DFT results

magnesium dichloride in #58 / HSE / theoretical Eg: 5.94 eV [measured: MgCl2 (R-3m): band gap 9.2 eV]
zinc sulphide in #156 / HSE06@PBE / theoretical Eg: 3.33 eV [measured: ZnS (phase not stated): band gap 3.7 eV (bulk)]
Co5Cu3 in #187, -2.4% isotropic strain within the (0001) plane / GGA-PBE / theoretical Eg: 0.00 eV
manganese metagermanate ilmenite / HSE / theoretical Eg: 3.54 eV
Ag2TaNbO6 in #148 / r2SCAN+rVV10 / theoretical Eg: 1.85 eV
GaN in P63/mmc / GW (G₀W₀@PBE) / theoretical Eg: 2.40 eV [measured: GaN (P63mc): band gap 3.39 eV (300 K)]
ZrTiPd2Si4 in #6, -2% isotropic strain within the (100) plane / vdW-DF-C09 / theoretical Eg: 0.00 eV
HfGeO4 in P-4m2 / GGA-PBEsol / theoretical Eg: 0.91 eV
HgGa2S4 in C2 / HSE / theoretical Eg: 2.77 eV [measured: HgGa2S4 (phase not stated): band gap 2.84 eV (direct)]
NbWO4 in #65, -1.6% isotropic strain within the (100) plane / DFT-LDA / theoretical Eg: 0.00 eV
vacancy-ordered double perovskite cesium hexaiodostannate, +2% axial strain in the [111] direction / HSE06@PBE / theoretical Eg: 0.99 eV
Ta3Ir2Co6Al in #8, at 12 GPa / GGA-PBE / theoretical Eg: 0.00 eV
W2SSe3 in P-3m1, P-3m1 order with 20% unlike pairs / GLLB-SC / theoretical Eg: 1.02 eV
NaCu2 in #191 / r²SCAN / theoretical Eg: 0.00 eV
CoTiF6 in #225 / r2SCAN+rVV10 (remark: not the ground state; doubtful: the run may have ended in a false, metastable or unconverged electronic or spin state) / theoretical Eg: 0.00 eV
La2ScAlO6 in #123 / GGA-PBEsol / theoretical Eg: 2.87 eV
Cs2CdSe2O6 in R-3m / HSE06@PBE / theoretical Eg: 5.56 eV
MnP-type PdGe in Pnma, +2% biaxial strain in the (010) plane, other dimensions held / GGA-PBE / theoretical Eg: 0.00 eV
GaAl2BP4 in Pm / HSE06@PBE / theoretical Eg: 1.64 eV
Na2SrSiS4 in #113 / HSE06@PBE / theoretical Eg: 3.86 eV [measured: Na2SrSiS4 (trigonal): band gap 3.87 eV]
orthorhombic platinum silicide in #62, +1.5% [001]/[100] shear strain / GGA-PBE / theoretical Eg: 0.00 eV [measured: unstrained PtSi (B31, Pnma): band gap 0 eV (a metal, no gap)]
MgSnS2, isolated sheet, uniaxial Δa/a0 = +1%, with a the shortest lattice vector / HSE06@PBE / theoretical Eg: 2.22 eV
IrNiGeSi in P4mm / DFT-LDA / theoretical Eg: 0.00 eV
Sn5SiGe6 in #157 / HSEsol / theoretical Eg: 0.00 eV
BiSbSe3, isolated sheet / HSE06@PBE / theoretical Eg: 1.15 eV
NaPbSi in #194 / DFT-LDA / theoretical Eg: 0.00 eV
PtAuCuAl in Pmmm, at 9 GPa / DFT-LDA / theoretical Eg: 0.00 eV
SrCaRu2O6 in #38, -3% axial strain in the [010] direction / GGA-PBE / theoretical Eg: 0.00 eV
MoPt in P-6m2, -3% biaxial strain in the (0001) plane, other dimensions held / r²SCAN / theoretical Eg: 0.00 eV
wurtzite magnesia in #186 / HSE06@PBE / theoretical Eg: 4.99 eV [measured: MgO (magnesia, Fm-3m): band gap 7.8 eV]
InGaN2 in #8 / PBE+D3(BJ) / theoretical Eg: 0.49 eV [measured: In0.5Ga0.5N (alloy, wurtzite, P63mc): band gap 1.75 eV (film, 295 K, optical absorption)]
Co4GeSi3 in #146 / PBE+rVV10L / theoretical Eg: 0.00 eV